Formula & Space group & Case & Theory & Remark & Result & expt. \\
\hline
PbSnI6 & - & sheet, +4.8% biaxial strain in its plane & SevenNet-0 (machine-learned potential) & - & strain energy per atom 10.38 meV/atom; mean normal membrane stress (tension positive) 0.472 N/m & - \\
lead zirconate titanate 50/50 (Pb$_2$ZrTiO$_6$) & Pmm2 & - & PBE0 & - & calculated E$_{gap}$ 4.11 eV & - \\
MnNiAgCd & P4mm & - & DFT-PBE & - & magnetic moment per atom 1.00 μB/atom & - \\
CeTe & Fm-3m & +1.5% biaxial strain in the (001) plane & DFT-PBEsol & - & volume per atom 31.2 Å³/atom & unstrained CeTe (Fm-3m): volume = 31.95 Å³/atom (diffraction) \\
CaCdF4 & P4/mmm & +0.8% biaxial strain in the (100) plane & revPBE & - & electron effective mass 0.53 m_e & - \\
HgZnSeTe & R3m & - & DFT-PBEsol & - & ΔH$_f$ -0.30 eV/atom & - \\
TiTaNi$_2$Si$_4$ & P2/m & - & MACE-MPA-0 (machine-learned potential) & - & ΔH$_f$ -0.44 eV/atom & - \\
SnCdO$_2$ & Aem2 & - & rev-vdW-DF2 & - & density 6.729 g/cm³; average nearest-neighbour interatomic distance 2.187 Å; unit-cell parameter a 10.38 Å; unit cell dimension b 4.759 Å; c lattice constant 5.256 Å; mean distance between the cadmium site and the 2 closest atoms 2.238 Å & - \\
In$_2$PSb & P3m1 & uniaxial strain ε = +0.5% along [0001] & DFT-PBE & - & unit-cell parameter a 4.436 Å; c lattice constant 7.365 Å; density 5.060 g/cm³; average nearest-neighbour interatomic distance 2.665 Å; minimum first-shell distance around Sb 2.797 Å; longest Sb bond length in the first coordination shell 2.880 Å & - \\
NbSSe & R3m & - & DFT-PBE & doubtful: it includes the strain energy of another functional's geometry & ΔH$_f$ -0.95 eV/atom & - \\
SiSb & P$\bar{6}$m2 & - & DFT (LDA) & - & density of states within about 0.2 eV of the Fermi energy 0.558 states/eV per atom & - \\
La$_2$Hg & P6$_3$/mmc & - & DFT-PBEsol & - & volume per atom 29.8 Å³/atom & - \\